La2Ag2ZnSn (space group Pc, no. 7) by PET-OMat-S (machine-learned potential) → B0 54 GPa
HfMoB4 (space group Pmmm, no. 47) by MACE-MPA-0 (machine-learned potential) → B0 256 GPa
Fe3CoPd8 (space group P2/m, no. 10) by EAM (force field) → B0 195 GPa
Mn3B (space group Cmcm) by PBE (remark: doubtful) → B0 300 GPa
SrCaZr2O6 (space group P4/mmm, no. 123) by rigid-ion Morse (force field) → B0 184 GPa
ZrTi5N6 (space group C2/m, no. 12) by PET-OMAD-S (machine-learned potential) → B0 249 GPa
Zn2SSe (space group R3m, no. 160) by PBE → B0 63 GPa
zinc-blende GaP (space group F-43m, no. 216) by PBE+D3(BJ) → B0 83 GPa; vs experiment: bulk modulus = 87.5 GPa (zinc blende, single crystal, single-crystal XRD in diamond anvil cell)
SnGe4Si (space group P3m1, no. 156) by GFN1-xTB (tight binding) → B0 67 GPa
BaZnSbF (space group P4/nmm, no. 129) by PBE → B0 41 GPa
cinnabar-type HgTe by MACE-MPA-0+D3(BJ) (machine-learned potential) → B0 32 GPa; vs experiment: HgTe (4-coordinated): bulk modulus = 42.3 GPa
Al4Ta3C6 (space group R-3m, no. 166) by PBEsol → B0 233 GPa
ScVHg (space group I4mm, no. 107) by PET-OMat-S (machine-learned potential) (remark: not the ground state) → B0 91 GPa
TiNb3 (space group P2/m, no. 10) by MACE-MPA-0 (machine-learned potential) → B0 137 GPa
PbCdS2 (space group R-3m, no. 166), same cell size and shape as PbCdSe2 by PET-OMAD-S (machine-learned potential) → B0 41 GPa
ScPtSb (space group F-43m, no. 216), same cell size and shape as ScNiSb by PET-OMat-S (machine-learned potential) → B0 210 GPa
Ni4GeSi3 (space group Pm, no. 6) by GFN1-xTB (tight binding) (remark: doubtful: it relaxed to a cell whose proportions differ from the given one's by over 8%) → B0 91 GPa
zinc-blende TiC (space group F-43m) by GFN1-xTB (tight binding) → B0 184 GPa; vs experiment: TiC (rock-salt, Fm-3m): bulk modulus = 242.2 GPa
ScLuAl2O6 (space group P-3m1, no. 164) by MACE-MPA-0 (machine-learned potential) → B0 183 GPa
CsRbMnH6 (space group F-43m), on the lattice of CsKMnH6 by PBEsol → B0 17 GPa
AlGa2N3 (space group P3m1) by r²SCAN → B0 202 GPa
TaSi4C5 (space group P3m1, no. 156) by GFN1-xTB (tight binding) → B0 184 GPa
Au (space group Fm-3m, no. 225) by PBEsol → B0 177 GPa; vs experiment: bulk modulus = 169 GPa (298 K)
trigonal Mg3As2 by PET-OMAD-S (machine-learned potential) → B0 54 GPa
geikielite (MgTiO3) by rigid-ion Morse (force field) → B0 165 GPa; vs experiment: bulk modulus = 161 GPa (single crystal, high-pressure single-crystal X-ray diffraction)
MnFe2 (space group C2/m, no. 12) by MACE-MPA-0 (machine-learned potential) → B0 128 GPa
BeCrN2 (space group P63/mmc, no. 194) by MACE-MPA-0 (machine-learned potential) → B0 278 GPa
rock-salt GaAs (space group Fm-3m) by GFN1-xTB (tight binding) → B0 68 GPa; vs experiment: GaAs (cubic, F-43m): bulk modulus = 75 GPa
B2 MgRh by PBE → B0 117 GPa
ScInN2 (space group Cmmm, no. 65) by PET-OMat-S (machine-learned potential) → B0 178 GPa
In4Sb3P (space group P-43m, no. 215) by PET-OMAD-S (machine-learned potential) → B0 47 GPa
Mg4CdNiO6 (space group P2/m) by PET-OMat-S (machine-learned potential) → B0 146 GPa